Calculated properties

TiSiC2 (P63mc); PBEsol; enthalpy of formation -0.1 eV per atom
tetragonal perovskite PbTiO₃, under 8 GPa; AM05; volume per atom 12 A^3/atom [experimental value: PbTiO3 (P4mm) at ambient pressure: volume 12.66 Å³/atom (90 K, diffraction)]
Ti₆AlSiC₄ (P-6m2, no. 187), (0001) in-plane biaxial strain of +3%; r2SCAN (remark: doubtful: the average over energy may be far from the value at the Fermi level itself, and can even change the other way); electronic DOS in a window of about ±0.4 eV centered on the Fermi energy 0.307 states/eV per atom
InGaAlN₃ (P3m1, no. 156), +2.4% strain along the [0001] axis, no transverse cell relaxation; PBEsol; nearest-neighbor distance averaged over all atoms 1.972 angstrom; shortest Ga nearest-neighbour distance 1.981 angstrom; first-shell Ga bond distance (max.) 1.996 angstrom